Calculated properties

PET-OMat-S (machine-learned potential) gives BaCaZn2In2 (P-3m1) (remark: without LO-TO splitting) a highest zone-center phonon of 181 cm-1.
rVV10 gives α-As₂Te₃ (C2/m, monoclinic) (-1.5% strain applied along the [001] axis) (remark: without LO-TO splitting) a highest zone-center phonon of 181 cm-1. As measured, unstrained As2Te3 (alpha, monoclinic, C2/m) has a highest zone-centre phonon of 200 cm⁻¹ (powder, 300 K, Raman spectroscopy).
PBEsol predicts that MgLa₂ (Cmcm, orthorhombic) (-0.5% biaxial strain parallel to (001)) (remark: without LO-TO splitting) has a highest zone-center phonon of 197 cm-1.
r2SCAN+D3(BJ) predicts that CdI2-type SiS₂ (P3̄m1, trigonal) (+1.5% biaxial strain parallel to (0001)) (remark: without LO-TO splitting) has a highest zone-center phonon of 561 cm-1. Experiment gives unstrained SiS2 (bulk chain structure of edge-sharing tetrahedra, Ibam) a highest zone-centre phonon of 630 cm⁻¹ (Raman).
PET-OMat-S (machine-learned potential) predicts that PtAuIn₂ (P3̄m1, trigonal) (remark: without LO-TO splitting) has a highest zone-center phonon of 159 cm-1.
AM05 predicts that cubic MgO₂ (uniaxial [001] strain of +3%, laterally clamped) (remark: without LO-TO splitting) has a highest zone-center phonon of 900 cm-1.
HSE06 predicts that NiIr₃ (Pm3̄m, cubic) (remark: doubtful; without LO-TO splitting) has a highest zone-center phonon of 215 cm-1.
HSE06 predicts that high-temperature tetragonal NbPO₅ (+0.8% biaxial strain parallel to (100)) (remark: without LO-TO splitting) has a highest zone-center phonon of 1184 cm-1.
PBEsol gives CaZnP (C2/m, monoclinic) (uniaxial [010] strain of +3%, laterally clamped) (remark: without LO-TO splitting) a highest zone-center phonon of 282 cm-1.
PET-OMAD-S (machine-learned potential) gives WC-type ZrSe (P-6m2) (remark: without LO-TO splitting) a highest zone-center phonon of 240 cm-1.
PET-MAD-S 1.6 (machine-learned potential) predicts that Pb₃GeSSe₃ (Cm, monoclinic) (lattice fixed to that of Pb₃SnSSe₃) (remark: without LO-TO splitting) has a highest zone-center phonon of 186 cm-1.
HSE06 gives Sc₂CuPd (Fm3̄m, cubic) (lattice fixed to that of Sc₂PtPd) (remark: without LO-TO splitting) a highest zone-center phonon of 244 cm-1.
rVV10 gives Ga2BiSbSe4Te2 (Cm) (on the lattice of In2BiSbSe4Te2) (remark: without LO-TO splitting) a highest zone-center phonon of 213 cm-1.
PBEsol predicts that Ga₄PAs₂Sb (R3m, rhombohedral) (remark: without LO-TO splitting) has a highest zone-center phonon of 352 cm-1.
LDA gives Cu₂STe (P4̄m2, tetragonal) (remark: without LO-TO splitting) a highest zone-center phonon of 373 cm-1.
HSE06 predicts that In3GaAl2N6 (P3m1) (+1.2% biaxial strain in the (0001) plane) (remark: without LO-TO splitting) has a highest zone-center phonon of 804 cm-1.
HSE06 gives BiCuO₄ (Cmmm, orthorhombic) (under biaxial strain of +1% in the (001) plane, other dimensions fixed) (remark: without LO-TO splitting) a highest zone-center phonon of 687 cm-1.
r2SCAN gives NiSnF₆ (R3̄, rhombohedral) (-1% strain applied along the [0001] axis) (remark: without LO-TO splitting) a highest zone-center phonon of 615 cm-1.
PBEsol predicts that AlTaW₄ (Cmmm, orthorhombic) (remark: without LO-TO splitting) has a highest zone-center phonon of 309 cm-1.
rVV10 predicts that Se (C2/m, monoclinic) (under 1 GPa) (remark: without LO-TO splitting) has a highest zone-center phonon of 206 cm-1. Experiment gives Se (trigonal, P3121) at ambient pressure a highest zone-centre phonon of 237 cm⁻¹ (A1 Raman).
PET-OMat-S (machine-learned potential) gives Zr2NbVN4 (Pmm2) (remark: without LO-TO splitting) a highest zone-center phonon of 665 cm-1.
rVV10 gives Sn₂Mo₂SSe₇ (P3m1, trigonal) (remark: without LO-TO splitting) a highest zone-center phonon of 353 cm-1.
r2SCAN+D3(BJ)-ATM predicts that Al₂SnSe (I4̄2d, tetragonal) (+3% biaxial strain parallel to (110)) (remark: without LO-TO splitting) has a highest zone-center phonon of 340 cm-1.
r2SCAN predicts that BaAl₂O₄ (P6₃22, hexagonal) (sheared by +5.4% between the [11̄00] and [0001] axes) (remark: without LO-TO splitting) has a highest zone-center phonon of 945 cm-1.